Simulation summary

| crystal | space group | case | theory | remark | result | expt. |
|---|---|---|---|---|---|---|
| orthorhombic NbIr | #51 | fixed WIr cell | DFT-PBEsol | - | average distance from each atom to its closest neighbor 2.685 Å; average distance from the Nb site to its 12 nearest neighbors 2.755 Å | - |
| anatase-type SnO2 | - | - | DFT-PBEsol | - | calculated density 6.065 g/cc; average distance from each atom to its closest neighbor 2.064 Å; a 4.014 Å; c-axis lattice parameter 10.25 Å; min. NN distance for Sn 2.064 Å | SnO2 (tetragonal, P42/mnm): density = 7 g/cm³ |
| 2H-SiC | - | under biaxial strain of -1.5% in the (0001) plane | GFN1-xTB (tight binding) | - | mean atomic volume 11.0 Å³/atom | unstrained SiC (P63mc): volume = 10.34 Å³/atom (diffraction) |
| hexagonal InPd2Sb | #187 | - | DFT-PBE | - | formation enthalpy -0.43 eV/atom | - |
| rhombohedral NaPCO | #160 | - | SevenNet-0 (machine-learned potential) | - | mean atomic volume 22.7 Å³/atom | - |
| tetragonal PbTiO3 | P4mm | - | optB88-vdW | - | mean atomic volume 12.9 Å³/atom | volume = 12.62 Å³/atom (298 K, diffraction) |
| rocksalt ZrN | #225 | - | SevenNet-l3i5 (machine-learned potential) | without LO-TO splitting | highest-frequency Γ mode without LO–TO splitting 452 cm-1 | - |
| rocksalt ScSe | #225 | - | DFT-PBEsol | doubtful | dimensionless electron–phonon coupling λel-ph 1.106; conduction-electron mean free path at 300 K 2.038 nm | - |
| cubic HfNiSi | #216 | - | vdW-DF-cx | - | lowest zone-center optical phonon frequency (negative if imaginary) 244.6 cm-1 | - |
| tetragonal TiSiC2 | #115 | fixed GeSiC2 cell | PET-OMAD-S (machine-learned potential) | - | lowest zone-center optical phonon frequency (negative if imaginary) 244.2 cm-1 | - |
| cubic TiNiSi | #216 | - | DFT-PBEsol | doubtful | average ε∞ 21.30; lattice thermal conductivity at 300 K, averaged over x, y and z 36.94 W m⁻¹ K⁻¹; mean κ_lat of the monoisotopic crystal at T = 300 K 42.25 W m⁻¹ K⁻¹; static refractive index n(0) averaged over directions 4.615 | - |
| B4 MgSe | - | - | PET-OMat-S (machine-learned potential) | - | mean atomic volume 26.9 Å³/atom | - |